* Au2CuSnTe4 in I-42m: GGA-PBEsol calculated band gap Eg 0.00 eV
* SrLuAgSSe₂ in Cmcm, No. 63: r²SCAN calculated density 6.451 g cm⁻³, mean nearest-neighbour (NN) spacing 2.674 Å, unit-cell parameter a 4.121 Å, lattice parameter b 13.60 Å, unit-cell edge length c 10.29 Å, average nearest-neighbor distance at the 6-coordinate Lu site 2.842 Å
* Au₂B₂S₂TeSe in C2, No. 5: SCAN+rVV10 volume 18.5 A^3/atom
* Fe₂AsBr in R3m, No. 160: SCAN (remark: not the ground state) magnetization M 1.30 Bohr magnetons per atom
* Ag₂CuAu₉ in C2/m, No. 12: MS-B86bl (remark: doubtful) DOS within ~0.4 eV of EF 0.276 states/eV per atom
* alpha-MnSO₄, ε_biax = -1.2% in the (001) plane: SCAN maximum local spin moment 4.599 μB; vs experiment: MnSO4 (Cmcm): ordered moment 4.8 μB (for Mn, at 4.2 K, by neutron diffraction, on a polycrystal)
* Ta₂Au in C2/m, No. 12: HSE volume 17.8 A^3/atom
* Ag₃InAl₂Se₆ in I2₁2₁2₁, No. 24: MACE-MPA-0 (machine-learned potential) (remark: without LO-TO splitting) highest Γ-point phonon frequency 355 1/cm
* Cs₂RbTaOF₅ in I4mm, No. 107: r²SCAN calculated density 5.139 g cm⁻³, mean nearest-neighbour (NN) spacing 2.312 Å, unit-cell parameter a 6.664 Å, unit-cell edge length c 9.361 Å, first-shell ⟨d⟩ at the Ta site 1.805 Å
* Zr4Al in I4/mmm: GGA-PBEsol DOS within ~0.2 eV of EF 1.104 states/eV per atom
* Rb₅AgO₂Se in P4/mmm, No. 123: MS2 calculated smallest direct gap 1.677 eV
* CoGa₂O₆ in Pnnm, No. 58, non-spin-polarized: optB88-vdW (remark: doubtful: it includes the strain energy of another functional's geometry) ΔE vs. the FM-initialized calculation 240.4 meV per Co atom
* chalcopyrite AgAlSe₂ in I4̄2d, No. 122: GGA-PBEsol hole eff. mass (directional harmonic avg.) 0.331 m_e, Hill-averaged shear modulus GH 18.29 GPa, E_VRH 49.97 GPa, C11 80.57 GPa, C12 54.72 GPa
* Cr₃In in Pm3̄n, No. 223: r²SCAN (remark: doubtful: the cell is unstable against strain in DFT) C11 -128.9 GPa, C12 376.0 GPa, C44 54.37 GPa
* KNiO₆I in P312, No. 149, -1.2% axial strain in the [0001] direction: r²SCAN median of the energy distribution of optical transitions 4.035 eV, strain energy 0.554 meV atom⁻¹, uniaxial stress σ (positive in tension) -0.694 GPa
* Mn₅Co in P6̄2m, No. 189: GGA-PBEsol volume 10.2 A^3/atom